cobalt(IV) oxide, sheet; WC; net magnetization 0.33 μB per atom
ordered YSc0.5Al0.5N2 [Cm]; PET-OMAD-S+D3(BJ) (machine-learned potential); Voigt–Reuss–Hill shear modulus 119.5 GPa; polycrystalline Young's modulus (Hill) 293.6 GPa; VRH Poisson's ratio 0.228; polycrystalline longitudinal sound velocity 7.994 km s⁻¹; aggregate shear-wave velocity VS 4.745 km s⁻¹; Debye temperature from elastic constants 684.1 K
zirconium(IV) silicate [F-43m], on the lattice of GeSiO4; rigid-ion Morse (force field) (remark: without LO-TO splitting); highest-frequency Γ mode without LO–TO splitting 1623 1/cm; vs experimental value: unstrained ZrSiO4 (zircon, tetragonal, I41/amd): highest zone-centre phonon = 1008 cm⁻¹ (Raman spectroscopy)
Mn3SnN [R-3m], +1.5% biaxial strain in the (0001) plane, other dimensions held; PBE; mean nearest-neighbour distance 2.175 angstrom; shortest bond length from Sn to its first coordination sphere 2.823 angstrom; maximum distance from Sn to its first-shell neighbors 2.869 angstrom
ordered SbTeCl0.5I0.5 [P3m1]; PBE+D3(BJ); ρ 5.574 g/cm^3; mean nearest-neighbour distance 2.989 angstrom; lattice constant a 4.183 angstrom; lattice parameter c 13.00 angstrom; average Sb-site bond length (6 nearest neighbors) 3.014 angstrom
ordered W0.25Mo0.75S2 [P63/mmc]; rev-vdW-DF2; enthalpy of formation -1.09 eV per atom
ZrTi2 [P6/mmm], +1% biaxial strain in the (0001) plane; PBEsol; lattice constant a 4.701 angstrom; lattice parameter c 2.953 angstrom; ρ 5.494 g/cm^3; mean nearest-neighbour distance 2.794 angstrom; shortest bond length from Ti to its first coordination sphere 2.714 angstrom; maximum distance from Ti to its first-shell neighbors 3.090 angstrom
InGaO3 [Cm]; LDA; electron effective mass 0.16 m_0
Ta7Co6 [R-3m], +1.5% shear strain between [0001] and [11-20]; EAM (force field); ΔE vs. the undeformed cell 0.237 meV per atom; σ_shear 0.348 GPa
MgCd2Te3 [P3m1]; PBE (remark: without LO-TO splitting); highest-frequency Γ mode without LO–TO splitting 247 1/cm
ordered Sc0.25Ga0.25Al0.5N [P3m1]; PBE; lowest optical phonon frequency at Γ (imaginary shown as negative) 97.17 1/cm; one-third of the trace of the high-frequency dielectric tensor 5.617; orientationally averaged refractive index in the long-wavelength limit 2.370; optical birefringence (extraordinary minus ordinary) -0.009
tungstic oxide [Pm-3m], +1.5% biaxial strain in the (110) plane, other dimensions held; rVV10; ΔE vs. the undeformed cell 8.995 meV per atom; mean in-plane normal stress in the tension-positive convention 7.525 GPa